First-principles data

Calculations on Al3Ge2PbSr3Zn6 [#42] with DFT (PBEsol) yield a volume of 20.9 Å³/atom. As measured, unstrained CaTiF6 (R-3m) has a volume of 16.99 Å³/atom (diffraction). With DFT (r2SCAN), we obtain for CaTiF6 (calcium hexafluorotitanate) [#225] ((001)-plane biaxial strain: -1%) a volume of 17.3 Å³/atom.